Simulation summary

Q: What does GGA-PBEsol give for NiPdSi4 [R-3m] (under 2.5 GPa)?
A: The atomic volume is 14 A^3/atom.

Task: estimate the GGA-PBEsol result for Cd2TeS [Cm].
Answer: atomic volume 29 A^3/atom

Task: estimate the GGA-PBE result for ordered Cd0.75Hg0.25Se0.5Te0.5 [Pmm2] (under biaxial strain of -1% in the (001) plane).
Answer: atomic volume 33 A^3/atom

Task: estimate the LDA result for ZrSi [Cmmm].
Answer: atomic volume 17 A^3/atom
In experiments on ZrSi (Cmcm), the volume is 17.49 Å³/atom (diffraction).

Q: What does GGA-PBEsol give for CdTe2 [Pa-3]?
A: The atomic volume is 30 A^3/atom.

Q: What does PBE+U give for Sr2ScFeO5 [Ima2]?
A: The atomic volume is 15 A^3/atom.

Q: What does EAM (force field) give for NiPd3Co4 [Amm2] (under biaxial strain of -3% in the (001) plane)?
A: The atomic volume is 12 A^3/atom.

Task: estimate the SevenNet-l3i5+D3(BJ) (machine-learned potential) result for ordered K0.5Li0.5TaO3 [R3] (under 1.5 GPa).
Answer: atomic volume 12 A^3/atom